DFT results

Task: estimate the MACE-MPA-0 (machine-learned potential) result for Zr2PdSi2 (#71) (remark: without LO-TO splitting).
Answer: maximum zone-center phonon frequency (no LO-TO splitting) 358 cm-1

Q: What does DFT (r2SCAN) give for perovskite MgGeO3 (remark: without LO-TO splitting)?
A: The maximum zone-center phonon frequency (no LO-TO splitting) is 773 cm-1.
Measurements on MgGeO3 (R-3) find a highest zone-centre phonon of 719 cm⁻¹ (powder, 293 K, Raman spectroscopy).

Task: estimate the r2SCAN+D3(BJ) result for HfSn2S5Se (#8) (remark: without LO-TO splitting).
Answer: maximum zone-center phonon frequency (no LO-TO splitting) 333 cm-1

Task: estimate the rVV10 result for TiMo3S6Te2 (P3m1) (on the lattice of ZrMo3S6Te2) (remark: without LO-TO splitting).
Answer: maximum zone-center phonon frequency (no LO-TO splitting) 404 cm-1

Task: estimate the MEAM (force field) result for V5Ni (Cmmm) (at 1.5 GPa) (remark: without LO-TO splitting).
Answer: maximum zone-center phonon frequency (no LO-TO splitting) 332 cm-1

Task: estimate the DFT (r2SCAN) result for MgHg7SSe7 (#156) (lattice fixed to that of MgCd7SSe7) (remark: without LO-TO splitting).
Answer: maximum zone-center phonon frequency (no LO-TO splitting) 297 cm-1

Task: estimate the DFT (r2SCAN) result for HfPdAgAl (#216) (remark: without LO-TO splitting).
Answer: maximum zone-center phonon frequency (no LO-TO splitting) 226 cm-1

Q: What does DFT (PBEsol) give for Ba6S5Te (#12) (+4.5% [001]/[010] shear strain) (remark: without LO-TO splitting)?
A: The maximum zone-center phonon frequency (no LO-TO splitting) is 218 cm-1.